Formula; Space group; System; Method; Result; observed
post-perovskite aluminum oxide; -; -; r²SCAN with independent particles and HSE06's gap, at 589 nm; index of refraction at 589 nm 1.78; Al2O3 (corundum, R-3c): refractive index 1.76 (average value)
In3OBr; R3m; gap: own, wavelength: 589, thickness: 500; r²SCAN with independent particles and r²SCAN's gap, at 589 nm; "index of refraction at 589 nm 3.54; Δn at 589 nm 0.258"; -
calcite-type aluminum orthoborate; -; -; r²SCAN with independent particles and HSE06's gap, at 589 nm; index of refraction at 589 nm 1.72; -
K₂NiP₂; Cmcm; gap: HSE06, wavelength: 589, thickness: 500; r²SCAN+rVV10 with independent particles and HSE06's gap, at 589 nm; "index of refraction at 589 nm 3.42; Δn at 589 nm 1.407"; -
K₂PdC₂; Immm; gap: HSE06, wavelength: 589, thickness: 500; r²SCAN with independent particles and HSE06's gap, at 589 nm; "index of refraction at 589 nm 3.07; Δn at 589 nm 2.350"; -
ScAc₃O₆; R3; -; r²SCAN with independent particles and HSE06's gap, at 589 nm; index of refraction at 589 nm 2.05; -
Cs₂Na₂BeP₂; R3̄m; gap: HSE06, wavelength: 589, thickness: 500; r²SCAN with independent particles and HSE06's gap, at 589 nm; "index of refraction at 589 nm 2.70; Δn at 589 nm 0.492"; -
r-boron nitride; R3m; gap: HSE06, wavelength: 589, thickness: 500; r²SCAN with independent particles and HSE06's gap, at 589 nm; "index of refraction at 589 nm 1.93; Δn at 589 nm 0.407"; "BN (hexagonal layered (hBN), P63/mmc): size of the birefringence 0.9 (single crystal, at 250 nm, optically negative, imaging spectroscopic ellipsometry); BN (zinc blende, F-43m): refractive index 2.1 (300 K, infrared)"